First-principles data

compound & symmetry & case & experiment & method & remark & result \\
\hline
Mo2N & Fd-3m & - & Mo2N (phase not stated): formation enthalpy = -19.5 kcal/mol (298.15 K, combustion calorimetry) & r²SCAN & - & formation energy -0.28 eV atom⁻¹ \\
trigonal B$_2$Ga$_2$Na$_2$O$_7$ & P$\bar{3}$1c & - & - & r²SCAN & - & formation energy -2.29 eV atom⁻¹ \\
tetragonal BeFeK$_2$O$_4$ & I$\bar{4}$ & - & - & r²SCAN & - & largest atom-resolved magnetic moment 2.88 Bohr magnetons; magnetic polarization J 0.00 T; energy advantage of parallel spin alignment over the best alternative arrangement -16 meV per magnetic atom \\
rhombohedral Li$_2$Rh$_2$Sn & R$\bar{3}$m & - & - & the learned potential PET-MAD, at its own relaxed structure and not DFT's & - & equilibrium volume predicted by a machine-learned interatomic potential 14.58 Å³ per atom; MLIP formation energy (MLIP-relaxed structures) -0.375 eV atom⁻¹; MLIP energy above competing phases (MLIP-relaxed structures) 107 meV atom⁻¹ \\
hexagonal Nb$_3$O$_6$Sr & P6$_3$22 & - & - & r²SCAN & - & formation energy -2.87 eV atom⁻¹ \\
high-temperature clinoenstatite (MgO$_3$Si) & C2/c & - & MgO3Si (Pbca): volume = 10.40 Å³/atom (diffraction) & GGA-PBE & - & cell volume per atom 10.5 Å³ per atom \\
rhombohedral Ag$_2$Ca$_2$Mg$_{15}$ & R$\bar{3}$m & - & - & r²SCAN & - & formation energy -0.02 eV atom⁻¹ \\
rhombohedral CoO$_3$Ru & R$\bar{3}$ & - & - & r2SCAN+U & - & cell volume per atom 10.4 Å³ per atom \\
Tl5ScO4 & P2/c & - & - & r2SCAN+rVV10 & - & magnetization M 0.00 Bohr magnetons per atom \\
Sc$_2$Se$_4$Zn spinel & - & compare: mixture & - & GGA-PBE & - & V$_{atom}$ (PBE) 24.21 Å³ per atom; PBE formation energy -1.411 eV atom⁻¹ \\
AlCr3N4 & I4/mmm & - & - & r²SCAN & - & cell volume per atom 8.8 Å³ per atom \\
monoclinic As$_4$CaMg$_2$Sr$_3$ & Cm & - & - & HSE & - & calculated E$_g$^dir 2.01 eV \\
tetragonal Bi$_2$Br$_3$LiO$_2$ & I4/mmm & - & - & r2SCANh & - & cell volume per atom 21.6 Å³ per atom \\
triclinic Br$_6$GaGe$_2$I & P$\bar{1}$ & - & - & r2SCAN+D4 & - & cell volume per atom 33.7 Å³ per atom \\
hexagonal AsF$_5$ & P6$_3$/mmc & - & - & HSE & - & calculated E$_g$^dir 7.63 eV \\
epsilon-FeO(OH) & Pmn21 & - & - & a study of an altermagnet's splitting in HSE06 (with r2SCAN+U's k-mesh correction) & from a coarse k-mesh & average altermagnetic spin splitting (HSE06) 0.096 eV \\